{"compound": "Ag", "space_group": "Fm-3m", "method": "r2SCAN+D4", "calculated band gap [eV]": 0.00, "expt.": "band gap 0 eV (a metal, no gap)"}